Sr2Cr3As2O2 (I-4m2), biaxially strained by -3% in the (001) plane, cell otherwise fixed / LDA / near-Fermi-level density of states (DOS, window half-width ≈ 0.2 eV) 0.605 states/eV per atom / spin polarisation near the Fermi level 44.21 % / largest on-site spin moment 2.988 Bohr magnetons [measured: unstrained Sr2Cr3As2O2 (I4/mmm): ordered moment = 3.1 μB (for Cr, 4 K, neutron powder diffraction)]
Ba2CuAu (P63/mmc), +1.5% uniaxial strain along [1-100], other dimensions held / LDA / near-Fermi-level density of states (DOS, window half-width ≈ 0.2 eV) 0.537 states/eV per atom / energy relative to the unstrained structure 1.152 meV/atom / uniaxial stress σ (positive in tension) 0.763 GPa
In2GeSTe2 (P3m1) / HSE / near-Fermi-level density of states (DOS, window half-width ≈ 0.2 eV) 0.108 states/eV per atom / Voigt–Reuss–Hill shear modulus 15.76 GPa / VRH Young's modulus 40.76 GPa / elastic stiffness c11 72.94 GPa / elastic stiffness c12 28.80 GPa / elastic stiffness c13 25.76 GPa
YbPd2Si2 (I4/mmm), in the YbNi2Si2 lattice / GGA-PBEsol / near-Fermi-level density of states (DOS, window half-width ≈ 0.2 eV) 0.538 states/eV per atom
Ga2Al2N3P (P3m1), under biaxial strain of +0.8% in the (0001) plane / HSE / near-Fermi-level density of states (DOS, window half-width ≈ 0.2 eV) 0.018 states/eV per atom / energy relative to the unstrained structure 1.652 meV/atom / average of the two in-plane principal stresses (tension taken as positive) 2.610 GPa
Mo3Rh (Pm-3n), in the Nb3Rh lattice / LDA / near-Fermi-level density of states (DOS, window half-width ≈ 0.2 eV) 1.469 states/eV per atom
Ta2W3Mn (R-3m), in the Ta2V3Mn lattice / HSE / near-Fermi-level density of states (DOS, window half-width ≈ 0.2 eV) 0.789 states/eV per atom
Au2AgZn (P4/mmm), at 3 GPa / r2SCAN+SOC / near-Fermi-level density of states (DOS, window half-width ≈ 0.2 eV) 0.263 states/eV per atom / average v_F 10.52 10⁵ m/s
Zr2CSb (P63/mmc) / SCAN / near-Fermi-level density of states (DOS, window half-width ≈ 0.2 eV) 0.483 states/eV per atom
tantalum monoxide (R-3m), at 4 GPa / HSE / near-Fermi-level density of states (DOS, window half-width ≈ 0.2 eV) 0.356 states/eV per atom / average v_F 9.419 10⁵ m/s
NbCo2Cu (Fm-3m) / GGA-PBEsol / near-Fermi-level density of states (DOS, window half-width ≈ 0.2 eV) 0.379 states/eV per atom / average v_F 3.481 10⁵ m/s
Pt4Au (R-3m) / WC / near-Fermi-level density of states (DOS, window half-width ≈ 0.2 eV) 1.472 states/eV per atom
ZnPbAs2 (I-42d) / HSE / near-Fermi-level density of states (DOS, window half-width ≈ 0.2 eV) 0.010 states/eV per atom
Mg3Zn2 (P-3m1) / HSEsol+SOC / near-Fermi-level density of states (DOS, window half-width ≈ 0.2 eV) 0.198 states/eV per atom
MoNi3Zn2 (P4/mmm) / GGA-PBEsol / near-Fermi-level density of states (DOS, window half-width ≈ 0.2 eV) 0.604 states/eV per atom / Voigt–Reuss–Hill shear modulus 87.89 GPa / VRH Young's modulus 229.4 GPa / elastic stiffness c11 327.9 GPa / elastic stiffness c12 112.1 GPa / elastic stiffness c13 164.2 GPa
WRu3In2 (P4/mmm) / LDA / near-Fermi-level density of states (DOS, window half-width ≈ 0.2 eV) 0.656 states/eV per atom